{"formula": "orthorhombic MoW2NbSe8", "sg": "Pmm2", "case": "Cl_{Se} defect (site 1 of 4), 1 out of 16", "xc": "PBE+D3(BJ)", "D(E) averaged from about 0.4 eV below to about 0.4 eV above EF [states/eV per atom]": 0.253}
{"formula": "bcc Ba", "xc": "GGA-PBEsol", "D(E) averaged from about 0.4 eV below to about 0.4 eV above EF [states/eV per atom]": 1.405, "Hill-averaged shear modulus GH [GPa]": 6.33, "modulus of elasticity (Hill average) [GPa]": 15.47, "C11 [GPa]": 12.76, "C12 [GPa]": 7.52, "C44 [GPa]": 11.27, "observed": "shear modulus 4.86 GPa (bcc, 298 K, annealed), Young's modulus 12.4 GPa (bcc), C11 12.6 GPa (single crystal), C12 8 GPa (single crystal), C44 9.5 GPa (300 K, inelastic neutron scattering)"}